First-principles data

With LDA, we obtain for Ge_In (site 2 of 4) in trigonal GaIn4N6Sc [P3m1, No. 156] (1-in-12 replacement) a substitution energy of -0.36 eV. With r2SCAN+D3(BJ)-ATM, we obtain for the (110) tetragonal AlN2Sc surface [P4/mmm, No. 123] (6.4 Å thick layer) an E_surf of 1.37 J m-2. With PBEsol, we obtain for rhombohedral GeN2Zn [R-3m, No. 166] a volume per atom of 9.5 Å³/atom. Experimentally, GeN2Zn (Pna21) has a volume of 11.40 Å³/atom (diffraction). With PBE, we obtain for tetragonal CHfNNb [P4/mmm, No. 123] a length of lattice vector a of 3.180 Å and a unit-cell parameter c of 4.551 Å.